* BaCuNiF7 (space group C2): r2SCAN+U volume 12.7 A^3/atom
* Ba2Co(OH)6 (space group P2_1/c): r2SCAN+U volume 10.7 A^3/atom; vs measured: volume 10.73 Å³/atom (298 K, diffraction)
* Sr2Cu3ZnGa4 (space group P-4m2): DFT (r2SCAN) volume 19.0 A^3/atom
* RbNa3(NO3)4 (space group R32): DFT (r2SCAN) volume 13.9 A^3/atom
* V2W2Mo3 (space group C2/m): DFT (r2SCAN) volume 15.0 A^3/atom
* Ag2SiSe3 (space group Cmc2_1): r2SCAN+rVV10 volume 24.2 A^3/atom
* Hf4MoS (space group C2/m): DFT (r2SCAN) volume 20.0 A^3/atom
* PdAu4Al (space group Amm2): DFT (r2SCAN) volume 16.5 A^3/atom
* PbPdBr6 (space group C2/c): r2SCAN+rVV10 volume 29.2 A^3/atom
* HgAsS2 (space group C2): r2SCAN+rVV10 volume 24.4 A^3/atom
* Mg6Ni2In (space group Immm): DFT (r2SCAN) volume 19.0 A^3/atom
* NaPt5Ge2 (space group Immm): DFT (r2SCAN) volume 17.1 A^3/atom